1. trigonal Se (space group P3221): PBE+D2 atomic volume 26.6 Å^3/atom; vs experiment: volume = 27.26 Å³/atom (diffraction)
2. LiNbO3-type lithium tantalate, biaxially strained by -0.5% in the (0001) plane: PBE atomic volume 10.8 Å^3/atom; vs experiment: unstrained LiTaO3 (R3c): volume = 10.57 Å³/atom (293 K, diffraction)
3. orthorhombic SiGe (space group No. 44), +1% biaxial strain in (010), no Poisson relaxation: PBEsol average electron effective mass 0.25 mₑ
4. monoclinic Cs₄Cr₂S₅ (space group No. 8): PBEsol total magnetic moment per atom 0.55 μ_B/atom
5. rhombohedral V₂CSi (space group No. 166): PET-MAD-S 1.6 (machine-learned potential) wavenumber of the lowest-lying optical phonon at the Brillouin zone centre (negative if imaginary) 169.2 cm⁻¹
6. hexagonal tungsten phosphide (space group No. 187), constrained to the NbP lattice: PBEsol mean density of states in a window of roughly ±0.2 eV centred on EF 0.426 states/eV per atom, Fermi-surface average of vF 6.283 10⁵ m/s
7. cubic copper (space group No. 225): LDA (remark: doubtful) VRH shear modulus G 65.34 GPa, aggregate Young's modulus Y (VRH) 176.7 GPa, elastic constant C11 243.7 GPa, elastic constant C12 176.4 GPa, elastic constant C44 101.7 GPa, Poisson's ratio (Hill) 0.352; vs experiment: shear modulus = 46 GPa (298 K, annealed), Young's modulus = 124 GPa (fcc), C11 = 168.4 GPa (single crystal, 300 K), C12 = 123 GPa (fcc, single crystal, 298 K), C44 = 75 GPa (cubic, single crystal, 298 K), Poisson's ratio = 0.343 (rolled)
8. orthorhombic HfZr₂SnO₈ (space group No. 21): LDA average electron effective mass 0.98 mₑ
9. HfPtSe2Te2 (space group P2/m), at 3 GPa: r2SCAN mean density of states in a window of roughly ±0.2 eV centred on EF 0.195 states/eV per atom
10. wurtzite AlN (space group P63mc): r2SCAN average electron effective mass 0.31 mₑ
11. Na3Ca3NiAs4 (space group P63mc): PBE theoretical k-mesh bandgap (can be wider than the actual bandgap, values under 0.1 eV given as 0) 0.00 eV
12. rhombohedral HfZrC₂ (space group No. 166), at p = 10 GPa: PBE mean density of states in a window of roughly ±0.2 eV centred on EF 0.145 states/eV per atom